Computed values

NiAg2F6 (110) (P42/mnm) | r2SCAN meta-GGA | surface energy 0.48 J/m²
Cu3Ti (Pmmn), start: r²SCAN | G0W0 from r²SCAN | quasiparticle weight Z at the Fermi level by G0W0 from r2SCAN 0.63 | narrowing of the bands at the Fermi level by G0W0 from r2SCAN 0.00 % | occupied bandwidth by G0W0 from r2SCAN 9.25 eV
orthorhombic FeSi2 | G0W0 from r²SCAN | calculated least direct gap by G0W0 with spin-orbit coupling 1.20 eV | calculated excess of the least direct gap over the band gap by G0W0 with spin-orbit coupling 0.01 eV
Ca2PF (Pmmn), temperature: 300, grain: 20 | Boltzmann equation in PET-MAD, on a structure that the potential relaxed and DFT didn't | mean lattice thermal conductivity in grains of 20 nm at 300 K by the Boltzmann equation in a learned potential 3.11 W/(m K)
IrSnCuS4 (P4122) | HSE06 hybrid DFT | calculated least direct gap 2.13 eV
Fe2GeSi (P4/mmm) | r²SCAN+rVV10 | net moment 0.00 μB per atom [experiment: FeSi0.5Ge0.5 (alloy, P213): saturation moment per atom = 0.1 μB (polycrystal, spontaneous moment)]
Ga2Co3Ta (P-3m1) | r2SCAN meta-GGA | energy of formation -0.28 eV per atom
Ni5Li2Si (P4/mmm) | r2SCAN meta-GGA | shear modulus 52 GPa | Young's modulus 132 GPa
CrTiSbO6 (P42nm) | r²SCAN+U (remark: without scattering by spins) | lattice thermal conductivity along a at 300 K by the Boltzmann equation in r2SCAN+U 20.93 W/(m K) | lattice thermal conductivity along b at 300 K by the Boltzmann equation in r2SCAN+U 20.93 W/(m K) | lattice thermal conductivity along c at 300 K by the Boltzmann equation in r2SCAN+U 23.51 W/(m K) | lattice thermal conductivity in its best direction at 300 K by the Boltzmann equation in r2SCAN+U 23.51 W/(m K) | mean lattice thermal conductivity with one isotope of each element at 300 K by the Boltzmann equation in r2SCAN+U 22.07 W/(m K)
chalcopyrite AlCuSe2 (I-42d) | first-order quasi-harmonic phonons in HSE06 (with r²SCAN's k-mesh correction) | volume at 300 K with vibrations by HSE06 22.16 Å³ per atom | share of the positive part of the expansion at 300 K that modes with a negative Grüneisen parameter cancel, by HSE06 7 % | thermal expansion along a at 300 K by HSE06 11.8 10⁻⁶/K | thermal expansion along b at 300 K by HSE06 11.8 10⁻⁶/K | thermal expansion along c at 300 K by HSE06 4.4 10⁻⁶/K | lowest thermal expansion in any direction at 300 K by HSE06 4.4 10⁻⁶/K [experiment: volume = 21.54 Å³/atom (diffraction)]
CrBiO3 (Pnma) | r²SCAN+U | net moment 0.00 μB per atom [experiment: CrBiO3 (C2/c): saturation moment per atom = 0.01 μB (in a saturating field, approximate weak net moment of antiferromagnet, below 120 K)]
Ga4CdSb4S (R3m) | rev-vdW-DF2 | volume 28.7 Å³ per atom
Na2ZnGeSe4 (I-4) | r2SCAN meta-GGA | volume 26.4 Å³ per atom
Ti3CSe (010) (Cmcm) | r2SCAN meta-GGA | work function 4.32 eV
CuLaSrSi3 (Fmmm) | r2SCAN meta-GGA | shear modulus 59 GPa | Young's modulus 142 GPa
GaTi4N2 (P63/mmc) | r2SCAN meta-GGA | density 5.40 g/cm³ | energy above competing phases 59 meV/atom | cohesive energy 5.79 eV/atom | states at Fermi level 0.38 per eV per atom